DFT results

When ScY₂GaN₄ [#166] is calculated with PET-OMat-S (machine-learned potential) (remark: without LO-TO splitting), the highest Γ-point phonon frequency is 592 cm-1.
When Ga₂NP [#156] is calculated with PET-OMAD-S (machine-learned potential) (remark: without LO-TO splitting), the highest Γ-point phonon frequency is 550 cm-1.
We ran PBE+D3(BJ) on 2H-SnS₂ [#164] (external pressure of 6 GPa) (remark: without LO-TO splitting) and found that its highest Γ-point phonon frequency is 342 cm-1. As measured, SnS2 (P-3m1) at ambient pressure has a highest zone-centre phonon of 339 cm⁻¹ (single crystal, room-temperature far-infrared reflectivity).
When NiPtCu2 [I4/mmm] is calculated with r2SCAN meta-GGA (remark: without LO-TO splitting), the highest Γ-point phonon frequency is 248 cm-1.
We ran GGA-PBEsol on wurtzite CdS [P63mc] (at 1.5 GPa) (remark: without LO-TO splitting) and found that its highest Γ-point phonon frequency is 307 cm-1. In the lab, CdS (F-43m) shows a highest zone-centre phonon of 246 cm⁻¹ (film, 4.1 nm, 100 K, in situ resonant Raman).
We ran PET-OMAD-S (machine-learned potential) on B20 RuSi (remark: without LO-TO splitting) and found that its highest Γ-point phonon frequency is 434 cm-1.
We ran GGA-PBEsol on B32 NaIn (remark: without LO-TO splitting) and found that its highest Γ-point phonon frequency is 174 cm-1.
When MgZnSn [#216] is calculated with DFT-LDA (remark: without LO-TO splitting), the highest Γ-point phonon frequency is 205 cm-1.